| Crystal | Space group | System | Functional | Remark | Result | expt. |
|---|---|---|---|---|---|---|
| AlAuSe2 | P6_3/mmc, hexagonal | - | PBEsol+D3 | without LO-TO splitting | maximum zone-center phonon frequency (no LO-TO splitting) 414 cm-1 | - |
| CuZnO2 | R3m | - | MACE-MPA-0 (machine-learned potential) | - | lowest q = 0 optical phonon frequency ν_opt (minus sign if imaginary) 69.01 cm-1 | - |
| HfAl2BaO6 | I-42m, tetragonal | - | DFT (PBEsol) | - | theoretical density 7.209 g/cm3; ⟨d_NN⟩ 2.019 Å; lattice parameter a 5.310 Å; c-axis length 7.610 Å; average of the 4 shortest interatomic distances from the Hf site 2.108 Å | - |
| spinel nickel(II) chromite | Fd-3m, cubic | -2.25% strain along the [001] axis, no transverse cell relaxation | BLYP | - | density of electronic states g(E) within roughly 0.4 eV on either side of the Fermi level 0.474 states/eV per atom; spin polarization near the Fermi level 97.28 %; largest on-site spin moment 2.609 μB | unstrained NiCr2O4 (Fddd): ordered moment 1.83 μB (for Ni, 2 K, neutron powder diffraction) |